* Sc₂Zr₃Ge₃B (P6₃/mcm): r²SCAN formation energy -0.90 eV per atom
* TiCl3 (C2/m): r2SCAN+rVV10 volume 22.8 Å³ per atom; vs observed: volume = 23.39 Å³/atom (diffraction)
* Li₂Zn(CO₃)₂ (P-1): r²SCAN volume 9.4 Å³ per atom
* Rb2Au2P2Se6 (C2/m): r2SCAN+rVV10 magnetic moment 0.00 μB per atom
* Li₂CrSiN₄ (I-4): r²SCAN volume 10.4 Å³ per atom
* MnHfF₆ (R-3): r²SCAN shear modulus 16.7 GPa, Young's modulus 30 GPa
* Cs₂RbBiF₆ (R3): r²SCAN formation energy -2.82 eV per atom
* Co2(SO4)2(OH)·H2O (P1): r2SCAN+U formation energy -1.38 eV per atom
* Ca₃Mn₂B₁₀ (P2/m), non-spin-polarized: r²SCAN formation energy -0.26 eV per atom
* LuAsTe (P4/nmm): r2SCAN+rVV10 volume 23.8 Å³ per atom
* Co₉Pt (Amm2): r²SCAN magnetic moment 1.66 μB per atom
* Na₂ZrWN₄ (I-4): r²SCAN density 4.93 g/cm³, energy above competing phases 11 meV/atom, cohesive energy 5.33 eV/atom
* TaWB (Cmcm): r²SCAN density 16.23 g/cm³, energy above competing phases 21 meV/atom, cohesive energy 7.96 eV/atom, states at Fermi level 0.29 per eV per atom
* Sr₄Pt₃Si₅ (P-6m2): r²SCAN formation energy -0.91 eV per atom
* ScAl₃C₃ (P6₃/mmc): HSE06 calculated band gap 0.74 eV
* CsNaMgI₄ (I-4): r²SCAN density 3.42 g/cm³, cohesive energy 2.66 eV/atom
* Li₃Sc₂P₃ (R-3m): r²SCAN volume 15.6 Å³ per atom
* Gd₂Ru₃Os₂Ga₉ (I4/mmm): r²SCAN largest atomic moment 7.06 μB, magnetisation 0.00 T, size of the spin polarisation at Fermi level 0.0 %, lead of parallel spins over the best other order -9.6 meV per magnetic atom
* BeAl3B5 (P-62m): PBE magnetic moment 0.00 μB per atom
* LaYGe₃ (Cmme): the RPA on formation and cohesion (on PBEsol's orbitals) formation energy by the RPA -0.79 eV per atom
* KSr2Tl (Fm-3m): HSE06 with spin-orbit coupling band gap with spin-orbit coupling in HSE06 0.00 eV
* zinc blende InAs: HSE06 calculated band gap 0.35 eV; vs observed: band gap = 0.36 eV
* BaMn₂F₆ (C2/m): HSE06 narrowing of the HSE06 gap on aligning the spins 0.26 eV, HSE06 gap with parallel spins 4.56 eV
* NaMoF₄ (P2/c): r²SCAN largest atomic moment 1.62 μB, magnetisation 0.00 T, lead of parallel spins over the best other order -4.2 meV per magnetic atom